Calculations on BaS2 (Immm) (+3.6% biaxial (010) strain at constant perpendicular cell length) with DD-PBE0 yield a calculated bandgap energy of 2.64 eV. Experimentally, BaS2 (C2/c) has a band gap of 2.72 eV (nanostructure, diffuse reflectance).

With DFT (r2SCAN), we obtain for Ga3AsBi2 (P3m1) a N(E) within ~0.2 eV of E_F of 0.078 states/eV per atom.

With N12, we obtain for zinc-blende GaN a cell volume per atom of 11.2 Å³/atom. As measured, GaN (P63mc) has a volume of 11.52 Å³/atom (diffraction).

Calculations on In3GaSe4 (Cmcm) with SevenNet-0 (machine-learned potential) yield a cell volume per atom of 28.1 Å³/atom.

With PBEsol+SOC, we obtain for LuGeBi (Cmcm) a N(E) within ~0.2 eV of E_F of 0.361 states/eV per atom.

With hybrid DFT (HSE06), we obtain for ordered Cs0.25Rb0.25Li0.5Cl (Amm2) a max. Γ phonon freq. (computed cell) of 358.3 cm-1.

Calculations on NaLiH4O2BrI (Pm) with r²SCAN+D3(BJ) yield a cell volume per atom of 15.4 Å³/atom.

With DFT-PBEsol, we obtain for ordered AlSiAs0.25P0.75 (Cm) a H_V (empirical estimate) of 7.312 GPa, a longitudinal sound velocity v_l (polycrystalline) of 7.607 km/s, a transverse sound velocity v_t of the polycrystalline aggregate of 4.330 km/s and an elastic-constant Debye temperature T_D of 521.1 K.

With HSE12s, we obtain for MoRuIrO6 (P3m1) (+1% biaxial strain in the (0001) plane) a cell volume per atom of 9.5 Å³/atom.

Calculations on BaSiF6 (R-3m) with hybrid DFT (HSE06) yield a calculated direct band gap of 10.16 eV.

With DFT (r2SCAN), we obtain for Zr3C2 (P-3m1) (remark: without LO-TO splitting) a maximum zone-center phonon frequency (no LO-TO splitting) of 562 cm-1.

With r²SCAN+D3(BJ), we obtain for Cd2Sn3O8 (C2/m) (pressurized to 6 GPa) an average high-frequency dielectric constant of 3.938 and a mean long-wavelength refractive index of 1.984.